{"compound": "ordered CdS0.8Se0.2", "space_group": "No. 160", "system": "-1% biaxial strain in the (0001) plane", "method": "GGA-PBEsol", "calculated band-gap energy [eV]": 0.62}
{"compound": "NbSn2S6", "space_group": "C2/m", "system": "+3% uniaxial strain along [001]", "method": "HSE06+D3(BJ)", "calculated band-gap energy [eV]": 0.00}
{"compound": "IrGeTe4", "space_group": "No. 10", "method": "HSE", "calculated band-gap energy [eV]": 0.00}
{"compound": "alpha-SnWO4", "system": "+3.6% shear strain between [010] and [001]", "method": "r²SCAN", "calculated band-gap energy [eV]": 1.28, "experimental value": "unstrained SnWO4 (α, Pnna): band gap = 1.7 eV (approximate)"}
{"compound": "InCu6Y6Ge2", "space_group": "No. 12", "system": "at 15 GPa", "method": "HSE", "calculated band-gap energy [eV]": 0.00}
{"compound": "Sb3Se4", "space_group": "No. 166", "method": "HSE06+D3(BJ)", "calculated band-gap energy [eV]": 0.00}
{"compound": "SiI3", "space_group": "R-3", "method": "LDA", "calculated band-gap energy [eV]": 2.84}
{"compound": "BT2", "space_group": "No. 62", "system": "+0.75% biaxial strain in the (100) plane", "method": "B3PW91", "calculated band-gap energy [eV]": 4.69, "experimental value": "BaTi2O5 (C2): optical gap = 3.4 eV (roughly, at an unstated temperature, from the optical absorption edge, on a single crystal)"}
{"compound": "Ag3CuHf4Ge8", "space_group": "No. 121", "method": "BEEF-vdW", "calculated band-gap energy [eV]": 0.00}
{"compound": "Ga2B3NAs4", "space_group": "No. 160", "system": "on the lattice of Ga2B3NP4", "method": "GGA-PBEsol", "calculated band-gap energy [eV]": 0.00}
{"compound": "VNb3Se10", "space_group": "No. 6", "method": "HSE06+D3(BJ)", "calculated band-gap energy [eV]": 0.34}
{"compound": "NiMg3O4", "space_group": "No. 65", "method": "N12-SX", "calculated band-gap energy [eV]": 4.78}
{"compound": "Sr3MgO4", "space_group": "Pm-3m", "method": "r²SCAN", "calculated band-gap energy [eV]": 2.70}
{"compound": "CoLi5SeO2", "space_group": "No. 123", "method": "DD-r2SCANH", "remark": "doubtful: the k-points may have missed a band edge, or a crossing of bands", "calculated band-gap energy [eV]": 3.38}
{"compound": "NbTaSrBa3O9", "space_group": "No. 156", "system": "+3% biaxial strain in the (0001) plane, other dimensions held", "method": "GW (G₀W₀@HSE06)", "calculated band-gap energy [eV]": 5.18}
{"compound": "distrontium iridium tetroxide", "space_group": "No. 139", "method": "GGA-PBEsol", "calculated band-gap energy [eV]": 0.00, "experimental value": "Sr2IrO4 (layered perovskite, K2NiF4 type, I41/acd): band gap = 0.7 eV (77 K, scanning tunnelling spectroscopy)"}
{"compound": "Mn2IrCo2PdGa2", "space_group": "Pmmm", "method": "PBEsol+DMFT", "calculated band-gap energy [eV]": 0.00}
{"compound": "NiCo3Nb4", "space_group": "No. 38", "method": "HSE12s", "calculated band-gap energy [eV]": 0.00}
{"compound": "TiBi2SrO6", "space_group": "No. 146", "system": "at 3 GPa", "method": "TPSSh", "calculated band-gap energy [eV]": 3.68}
{"compound": "magnesium orthogermanate", "space_group": "No. 122", "system": "-3% biaxial strain in the (001) plane", "method": "r²SCAN", "calculated band-gap energy [eV]": 4.00, "experimental value": "Mg2GeO4 (spinel, Fd-3m): optical gap = 5.1 eV (film, spectroscopic ellipsometry)"}
{"compound": "Ti3PtS8", "space_group": "R-3m", "system": "+3% biaxial strain in the (0001) plane", "method": "HSE06+D3", "calculated band-gap energy [eV]": 1.10}
{"compound": "MgBa2F6", "space_group": "No. 139", "method": "r²SCAN", "calculated band-gap energy [eV]": 7.61}
{"compound": "Al2Hf6PN", "space_group": "No. 12", "method": "HSE", "calculated band-gap energy [eV]": 0.00}
{"compound": "iron(II) diphosphate", "space_group": "No. 14", "method": "HSE", "calculated band-gap energy [eV]": 3.99}